Computed values

We ran r2SCAN meta-GGA on Mg2TiO3 (P6_3/mmc, #194) and found that its energy of formation is -2.88 eV per atom.
We ran r2SCAN meta-GGA on In4Al3P7 (Imm2, #44) and found that its energy of formation is -0.53 eV per atom.
When ReMn2CuSi5 (Cm) (no spin) is calculated with r2SCAN meta-GGA, the energy of formation is -0.23 eV per atom.
Experiment gives ZrMo2 (Fd-3m) a formation enthalpy of -17.4 kJ/mol (powder, high-temperature direct synthesis calorimetry). We ran r2SCAN meta-GGA on C15 ZrMo2 (Fd-3m, #227) and found that its energy of formation is -0.13 eV per atom.
When Li3Hf3Ta2Co5Ge5 (C2) is calculated with r2SCAN+rVV10, the energy of formation is -0.48 eV per atom.
When GdMnNi2Cu2 (Imm2, #44) is calculated with r2SCAN meta-GGA, the energy of formation is -0.21 eV per atom.
We ran r2SCAN meta-GGA on V3SiN (Cmcm, #63) and found that its energy of formation is -0.90 eV per atom.
We ran DFT (PBEsol) on CoNiSi4 (P4/mmm) and found that its energy of formation is -0.56 eV per atom.
We ran HSE06 hybrid DFT on ordered GeAs0.5P0.5 (R3m, #160) and found that its energy of formation is -0.02 eV per atom.
When Cs3SrSiS4Br (P2_1/c, #14) is calculated with r2SCAN meta-GGA, the energy of formation is -1.68 eV per atom.
We ran r2SCAN meta-GGA on TaReP2 (P-6m2, #187) and found that its energy of formation is -0.56 eV per atom.
We ran r2SCANh on MgAl2SiN4 (I-42m) and found that its energy of formation is -1.48 eV per atom.
When BaSeO3 (P21/m) is measured, the formation enthalpy is -1041 kJ/mol. When BaSeO3 (R3c, #161) is calculated with r2SCAN meta-GGA, the energy of formation is -1.99 eV per atom.
We ran r2SCAN+rVV10 on Zn2AuInTe4 (I-42m, #121) and found that its energy of formation is -0.38 eV per atom.
When Ba8Bi6O21 (P-1) is calculated with r2SCAN meta-GGA, the energy of formation is -2.06 eV per atom.
When Li2Mn3CoNi3Ga2Ge (Imm2, #44) is calculated with r2SCAN meta-GGA, the energy of formation is -0.33 eV per atom.
We ran r2SCAN meta-GGA on Mg6Ti3O5N4 (P-3m1, #164) and found that its energy of formation is -2.43 eV per atom.
In the lab, CdSiAs2 (I-42d) shows a formation enthalpy of -74.5 kJ/mol. When CdSiAs2 (P-42c, #112) is calculated with r2SCAN+rVV10, the energy of formation is -0.13 eV per atom.
When Chevrel-phase LaMo6S8 is calculated with r2SCAN meta-GGA, the energy of formation is -1.12 eV per atom.
We ran r2SCANh on Ag6Hg2ZrTiNb6O24 (R3) and found that its energy of formation is -2.11 eV per atom.
We ran r2SCAN+rVV10 on MoSi2-type Hf2Cu (I4/mmm) and found that its energy of formation is -0.15 eV per atom.
When Mg3Ni4O8 (P1, #1) is calculated with r2SCAN+U, the energy of formation is -1.86 eV per atom.
We ran HSE06 hybrid DFT on CuAuAl2Te4 (I-42m, #121) and found that its energy of formation is -0.45 eV per atom.
We ran r2SCAN+rVV10 on AgCd2GaTe4 (I-42m, #121) and found that its energy of formation is -0.40 eV per atom.
We ran r2SCAN meta-GGA on 1T-Ta2CS2 and found that its energy of formation is -1.06 eV per atom.
When Ti3Ru5B2 (P4/mbm, #127) is calculated with r2SCAN meta-GGA, the energy of formation is -0.67 eV per atom.
When ordered In0.5Ga0.5Se (P-6m2, #187) is calculated with r2SCAN+rVV10, the energy of formation is -0.65 eV per atom.
We ran r2SCAN meta-GGA on cubic SrTcO3 and found that its energy of formation is -2.42 eV per atom.
When SrCd3O4 (R-3c) is calculated with HSE06 hybrid DFT, the energy of formation is -1.43 eV per atom.
When BaCuSbF (P4/nmm, #129) is calculated with r2SCAN+rVV10, the energy of formation is -1.90 eV per atom.
We ran rev-vdW-DF2 on SnGeSeS (Pmn2_1, #31) and found that its energy of formation is -0.40 eV per atom.
When Se6O11F2 (C2, #5) is calculated with r2SCAN+D4, the energy of formation is -0.88 eV per atom.